DFT results

[GGA-PBEsol] (112̄0) GaInS₃ surface (R3c), film 6.4 angstroms in thickness: surface energy σ = 0.43 J/m^2
[GGA-PBE] HfZrC2 (R-3m), (10-10) surface, 4.8 Å film: mean nearest-neighbour distance = 2.159 Å, film thickness (nucleus to nucleus) = 3.483 Å, separation of the closest pair of atoms = 2.139 Å
[SevenNet-l3i5+D3(BJ) (machine-learned potential)] (001) K2NiF4-type barium orthoplumbate surface, film 13.4 angstroms in thickness: surface energy σ = 0.71 J/m^2
[MS2] Sc2Ni2In (P4/mbm) (remark: doubtful: the average over energy may be far from the value at the Fermi level itself, and can even change the other way): N(E) within ~0.4 eV of E_F = 0.695 states/eV per atom
[GGA-PBEsol] (112̄0) SnPbSTe surface (R3m), film 4.3 angstroms in thickness: ionization potential = 4.69 eV
[revPBE] Zn2SSe (P-4m2), Mn substituting for Zn, 25% Mn: net spin magnetization integrated over the cell = 5 μB, highest spin magnetic moment among all atomic sites = 4.074 μB
[r²SCAN] hafnium(III) nitride (HfN) (P6₃/mmc), (101̄0) slab, film 13.6 angstroms in thickness (remark: doubtful: it includes the strain energy of another functional's geometry): surface energy σ = 2.23 J/m^2
[LDA] (110) zinc-blende indium monophosphide surface, film 10.3 angstroms in thickness: surface energy σ = 0.80 J/m^2; vs measured: surface energy = 0.86 J/m² (single crystal, (110) face, indentation bend fracture)
[r²SCAN] YAl4N5 (C2/m): cell volume per atom = 9.9 A^3/atom
[HSE] GeBi₂Te₄, Pb substitutional on Bi (Pb_Bi) in a sheet, at an equibiaxial in-plane strain of +1%, 1 of every 8 replaced: calculated largest gap near E_F = 1.047 eV, calculated ε(lowest unoccupied) − ε(highest occupied) = 0.000 eV
[HSE06@PBE] Al₂GaIn₂P₅ (Cm): calculated minimum direct energy gap = 2.214 eV
[PW91] ScInO₃ (R3c): cell volume per atom = 12.5 A^3/atom
[GGA-PBEsol] (112̄0) CrAgSeTe surface (R3m), film 5.6 angstroms in thickness (remark: doubtful: it includes the strain energy of another functional's geometry): surface energy σ = 0.58 J/m^2
[GFN1-xTB (tight binding)] Ga₂In₂P₃As (Cmm2): Θ_D (elastic) = 284.8 K
[r²SCAN] rhombohedral dibismuth tritelluride (R3̄m), 2D form, layer number N = 1: calculated energy band gap = 1.30 eV; vs measured: Bi2Te3 (R-3m): band gap = 0.1 eV (film, 2 layers, Scanning tunnelling spectroscopy)
[GGA-PBE] Ni₂CoSi₆ (Immm): cell volume per atom = 13.1 A^3/atom
[GGA-PBE] Al₃Ga₂InN₆ (P3m1): calculated largest gap near E_F = 1.245 eV, calculated ε(lowest unoccupied) − ε(highest occupied) = 1.245 eV
[GGA-PBEsol] Zn₂Hg₄Se₂STe₃ (Pm): density = 7.241 g/cc, mean nearest-neighbour distance = 2.571 Å, unit-cell edge length a = 7.497 Å, unit cell dimension b = 4.331 Å, cell length c = 10.64 Å, β (conventional cell) = 90.56 degrees
[revPBE] In3AsSb2 (P3m1) (remark: doubtful): N(E) within ~0.4 eV of E_F = 0.043 states/eV per atom
[GGA-PBE] Ga₃AlHf₈ (P422): cell volume per atom = 20.0 A^3/atom
[HSE] W₂SSe₃ (P3m1), Te substitutional on S (Te_S), substituted fraction x = 1/4: calculated largest gap near E_F = 1.386 eV, calculated ε(lowest unoccupied) − ε(highest occupied) = 1.386 eV
[GGA-PBEsol] Si5C (Imm2), (100) surface, 3.5 Å film: calculated energy band gap = 0.84 eV
[GGA-PBE] (100) FeB-type hafnium monosilicide surface (Pnma), film 6.8 angstroms in thickness: E_vac − E_F = 2.84 eV
[GGA-PBEsol] (100) trirutile zinc antimonate surface, film 7.0 angstroms in thickness: surface energy σ = 1.15 J/m^2
[PBE+D3(BJ)] ZnMg₂Cl₆ (C2/m), 2D form, number of layers: 2: cleaving energy = 0.21 J/m^2
[GGA-PBE] (112̄0) Sn₂SSe surface (R3̄m), film 4.1 angstroms in thickness: ionization potential = 4.90 eV
[MACE-MPA-0 (machine-learned potential)] SnZrBa₂O₆ (P4/mmm): incompressibility = 138 GPa
[LDA] MoFeGa (I4mm), (100) surface, 7.1 Å film (remark: doubtful): N(E) within ~0.2 eV of E_F = 1.075 states/eV per atom
[GGA-PBEsol] GeSiN2O (Cm): formation enthalpy = -1.14 eV/atom
[r²SCAN] Mn₃Ba₂As₂O₂ (I4̄m2), Te substitutional on As (Te_As), substituted fraction x = 1/8: N(E) within ~0.4 eV of E_F = 0.276 states/eV per atom, net spin magnetization integrated over the cell = 16.69 μB, highest spin magnetic moment among all atomic sites = 3.712 μB
[GGA-PBEsol] Si2CGe (P63mc), (10-10) surface, 8.8 Å film: surface energy σ = 0.62 J/m^2
[LDA] ReMoSe₄ (Cm) (remark: doubtful: it includes the strain energy of another functional's geometry): formation enthalpy = -0.45 eV/atom